Computed values

Calculations on Sb2As3Se9 in P2_1/c with hybrid DFT (HSE06) yield a computed least direct gap of 1.83 eV.
With hybrid DFT (HSE06), we obtain for BeCdGe2P4 in I-4 a computed least direct gap of 2.01 eV, a density of 4.08 g/cm³ and an energy above competing phases of 46 meV/atom.
With r2SCANh, we obtain for ZrCaN2 in R-3m a computed least direct gap of 2.10 eV, a computed band gap with spin-orbit coupling of 1.39 eV, a density of 5.00 g/cm³ and an energy above competing phases of -171 meV/atom.
With hybrid DFT (HSE06), we obtain for zinc-blende boron phosphide a computed least direct gap of 4.34 eV. Measurements on BP (F-43m) find a smallest direct gap of 4.25 eV (film, photo- and electroreflectance).
With hybrid DFT (HSE06), we obtain for Sn2ZnBeAs4 in I-4 a computed least direct gap of 1.16 eV, a computed band gap with spin-orbit coupling of 1.04 eV, a density of 5.35 g/cm³ and an energy above competing phases of 7 meV/atom.
With hybrid DFT (HSE06), we obtain for Ge2SeS in P2_1/m a computed least direct gap of 1.55 eV. In the lab, Ge2SeS (alloy, Pnma) shows a smallest direct gap of 1.38 eV (polarised absorption and photoreflectance).
With hybrid DFT (HSE06), we obtain for Ag2CdSiSe2S2 in C2 a computed least direct gap of 1.87 eV.
Calculations on inverse perovskite Sr3GeO in Pnma with hybrid DFT (HSE06) yield a computed least direct gap of 0.78 eV and a computed band gap with spin-orbit coupling of 0.74 eV.
With hybrid DFT (HSE06), we obtain for Ga4SiSb2Se in I-42m a computed least direct gap of 0.94 eV.
Calculations on BeSnSb2 in I-42d with HSE06+D3 yield a computed least direct gap of 0.70 eV, a density of 5.81 g/cm³ and an energy above competing phases of 18 meV/atom.
With hybrid DFT (HSE06), we obtain for SiAsN3 in P2_1 a computed least direct gap of 4.95 eV.
With hybrid DFT (HSE06), we obtain for Ba2Zn2Sb2O in P63/mmc a computed least direct gap of 1.38 eV.
Calculations on CsZnP in P63/mmc with hybrid DFT (HSE06) yield a computed least direct gap of 1.41 eV.
With hybrid DFT (HSE06), we obtain for ScNa3Br6 in P2_1/c a computed least direct gap of 4.67 eV, a computed band gap with spin-orbit coupling of 4.50 eV, a density of 3.43 g/cm³ and an energy above competing phases of 17 meV/atom.
With hybrid DFT (HSE06), we obtain for ZnMg2S3 in Cc a computed least direct gap of 4.16 eV.
Calculations on Rh2CdS4 in Fd-3m with hybrid DFT (HSE06) yield a computed least direct gap of 2.12 eV and a computed band gap with spin-orbit coupling of 1.95 eV.
With hybrid DFT (HSE06), we obtain for xenotime-type holmium orthoarsenate (remark: 4f levels left out) a computed least direct gap of 6.12 eV.
With hybrid DFT (HSE06), we obtain for RuYO4 in P2_1/c a computed least direct gap of 1.89 eV.
Calculations on carbon diselenide in Cmce with hybrid DFT (HSE06) yield a computed least direct gap of 2.64 eV.
Calculations on SnHf3O8 in P2 with hybrid DFT (HSE06) yield a computed least direct gap of 5.65 eV, a density of 8.90 g/cm³ and an energy above competing phases of 31 meV/atom.
With hybrid DFT (HSE06), we obtain for chalcopyrite SnMgAs2 a computed least direct gap of 1.16 eV.
Calculations on cubic aluminum antimonide with DFT (r2SCAN) yield a computed least direct gap of 2.03 eV. Measurements on AlSb (F-43m) find a smallest direct gap of 2.22 eV.
Calculations on ZnNa2GeO4 in Pc with hybrid DFT (HSE06) yield a computed least direct gap of 4.62 eV and a computed band gap with spin-orbit coupling of 4.56 eV.
Calculations on SnB2O3F2 in P31m with hybrid DFT (HSE06) yield a computed least direct gap of 5.97 eV.
Calculations on bismoclite (bismuthyl chloride) with rev-vdW-DF2 yield a computed least direct gap of 2.93 eV. As measured, BiOCl (P4/nmm) has a smallest direct gap of 3.5 eV (298 K, optical absorption).
Calculations on LaTeI in Pmmn with hybrid DFT (HSE06) yield a computed least direct gap of 2.65 eV.
With hybrid DFT (HSE06), we obtain for SnCs2Te5 in I4/mcm a computed least direct gap of 1.16 eV.
Calculations on BaSc2(TeO3)4 in P-1 with r2SCANh yield a computed least direct gap of 4.81 eV, a density of 4.81 g/cm³ and an energy above competing phases of 5 meV/atom.
Calculations on Be2ZnS3 in Fdd2 with hybrid DFT (HSE06) yield a computed least direct gap of 4.10 eV.
With hybrid DFT (HSE06), we obtain for SnMgAg2Te4 in I-42m a computed least direct gap of 0.84 eV.
Calculations on HgNa2O2 in I4/mmm with hybrid DFT (HSE06) yield a computed least direct gap of 2.99 eV and a computed band gap with spin-orbit coupling of 2.82 eV.
With hybrid DFT (HSE06), we obtain for ilmenite-type magnesium metagermanate in R-3 a computed least direct gap of 6.08 eV and a computed band gap with spin-orbit coupling of 5.94 eV. Experiment gives MgGeO3 (Pbca) an optical gap of 5.68 eV (polycrystal, 295 K, diffuse reflectance).